[DFT-PBEsol] Ru2FeNi (C2/m), -2.4% biaxial strain in the (001) plane: distance from Fe to its farthest first-shell neighbor = 2.626 angstrom, lattice strain Δd/d_0 of the (001) planes = 2.195 %
[PW91] B2NAs (R3m, #160): volume per atom = 10.0 Å^3/atom
[DFT-r2SCAN] vacancy-ordered double perovskite cesium hexachlorotungstate(IV) (Fm-3m, #225): volume per atom = 30.4 Å^3/atom [lab value: volume 29.87 Å³/atom (293 K, diffraction)]
[DFT-PBEsol] WMo3N4 (P63mc, #186): heat of formation = -0.56 eV/atom
[DFT-r2SCAN] In2GaPAs2 (P3m1), +1% uniaxial strain along [0001]: strain-induced change in total energy = 0.909 meV atom⁻¹, σ_uniaxial (tensile > 0) = 1.147 GPa
[DFT (LDA)] Ba3Al2Si2 (Immm), +0.5% biaxial strain in the (001) plane: calculated E_g = 0.00 eV
[PBEsol+U] ZnVAsO6 (Cm, #8): calculated E_g = 2.40 eV
[revPBE] rock-salt chromium nitride (Fm-3m, #225) (remark: not the ground state): mean density of states in a window of roughly ±0.2 eV centred on E_F = 1.212 states/eV per atom, average band velocity magnitude at E_F = 2.314 10⁵ m/s, degree of spin polarisation around E_F = 65.17 %, max. atomic spin moment m_s = 2.054 μ_B [lab value: ordered moment 2.4 μB (for Cr, in the orthorhombic phase below the Néel point, by neutron diffraction)]
[LAK] PtNiSi4 (R-3m), at 2.5 GPa: calculated E_g = 0.00 eV
[SevenNet-0 (machine-learned potential)] Ag4TeO5 (P-1, #2) (remark: without LO-TO splitting): top zone-centre optical mode = 556 cm-1
[GW (G0W0 from PBE)] anatase-type tin dioxide: calculated E_g = 3.12 eV [lab value: SnO2 (P42/mnm): band gap 3.7 eV (n-type)]
[DFT-r2SCAN] RbAgI2 (P-3m1, #164): minimum optical phonon frequency ω_min at the Γ point (imaginary modes negative) = 39.57 cm-1